formula & space group & case & method & remark & result & measured \\
\hline
BeCdSe₂ & Pmn2₁ & (100) facet, 11.7 Å thick film & mTASK & - & ionisation energy 6.10 eV & - \\
Sn₅Ge₃Si₄ & Pm & Ga(Si) defect (next to 2 Ge and 2 Si), 1 in every 8 substituted & HSE06 & - & substitution energy E_sub -0.18 eV & - \\
aluminium orthovanadate & F4̄3m & - & PBEsol & - & G_VRH 22.87 GPa; modulus of elasticity (Hill average) 63.76 GPa; elastic modulus C11 118.8 GPa; elastic modulus C12 90.59 GPa & - \\
ZnTa₂N₄ & I4₁/amd & Li(Zn) defect, 1 in every 4 substituted & OFR2 & doubtful: it includes the strain energy of another functional's geometry & substitution energy E_sub 0.44 eV & - \\
ordered LiMg₀.₅Zn₀.₅N & R3m & - & HSE06 & - & calculated max. energy gap near EF 2.663 eV; calculated highest occupied to lowest unoccupied eigenvalue gap 2.663 eV & - \\
YCuSTe & P2₁/c & - & PBEsol & - & hole effective mass mh* harmonically averaged over directions 0.421 m_0; G_VRH 34.95 GPa; modulus of elasticity (Hill average) 90.52 GPa; Hill-averaged Poisson ratio 0.295; isotropic aggregate VP 4.387 km s⁻¹ & - \\
Sc₅Ga₂N₇ & C2/m & (001) facet, 13.7 Å thick film & PBEsol & - & ionisation energy 3.73 eV & - \\
LaNi₄B & P3̄1m & - & BEEF-vdW & - & near-Fermi-level density of states (DOS, window half-width ≈ 0.4 eV) 0.605 states/eV per atom & - \\
Mn₃CrFe₃Co₄Si₅ & R3m & - & r2SCAN & doubtful & formation enthalpy -0.33 eV atom⁻¹ & - \\
Ti₆ZnBi & Pm3̄ & Ge(Bi) defect, 1 in every 4 substituted & r2SCAN & - & a-axis lattice constant 5.141 Å; average distance from the impurity site to the 12 nearest atoms 2.801 Å; volume change per atom -1.900 % & - \\
rhombohedral barium metatitanate & - & Cd(Ti) defect, 1 in every 7 substituted & PBEsol & - & total magnetization of the cell 2 μ_B; highest spin magnetic moment among all atomic sites 0.112 μ_B & - \\
Pd₄BiAs₃ & Imm2 & - & PET-MAD-S 1.6 (machine-learned potential) & - & volume 18.4 Å^3/atom & - \\
ZrCo₂Ni₄ & I4/mmm & (101) facet, 3.7 Å thick film & r2SCAN & - & net spin moment 0.70 μB per atom & - \\
Ti₂NbFe & Cmmm & - & PBEsol & - & volume 14.7 Å^3/atom & - \\
TiTaWAl & F4̄3m & (110) facet, 6.7 Å thick film & PBEsol & - & near-Fermi-level density of states (DOS, window half-width ≈ 0.2 eV) 0.705 states/eV per atom & - \\
CdSn2S3 & Imm2 & sheet, 1 layer & N12-SX & - & calculated band gap Eg 1.78 eV & - \\
Ca2InGaN2 & P4mm & Cd substituting for Ga, 1 in 4 & HSE06 & doubtful & near-Fermi-level density of states (DOS, window half-width ≈ 0.4 eV) 0.146 states/eV per atom & - \\
SrCu₂As₂ & P4/nmm & (100) facet, 8.5 Å thick film & HSE12s & - & calculated band gap Eg 0.00 eV & bulk SrCu2As2 (I4/mmm): band gap 0 eV (metallic, no gap) \\
KCdAs & P4/nmm & (100) facet, 6.8 Å thick film & PBEsol & - & ionisation energy 3.46 eV & - \\
NiAs-type BaO & P63/mmc & - & HSE06 & - & calculated max. energy gap near EF 3.901 eV; calculated highest occupied to lowest unoccupied eigenvalue gap 3.901 eV & BaO (Fm-3m): band gap 3.9 eV \\
CsAlTe₂ & I4/mcm & (100) facet, 13.4 Å thick film & rVV10 & - & ionisation energy 5.23 eV & - \\
Ti₂VGe₂ & P4/mbm & Ge(V)[0] defect, 30-atom cell, μi = μi(pure element) & WC & doubtful: it includes the strain energy of another functional's geometry & E_f 1.50 eV & - \\
Ti3NiS6 & R-3 & (11-20) surface, 11.5 Å film & r2SCAN+rVV10 & - & work function 5.52 eV & - \\
full-Heusler MnFe₂Si & - & - & BEEF-vdW & - & near-Fermi-level density of states (DOS, window half-width ≈ 0.4 eV) 0.798 states/eV per atom; spin polarization near EF 86.70 %; highest spin magnetic moment among all atomic sites 2.460 μ_B & - \\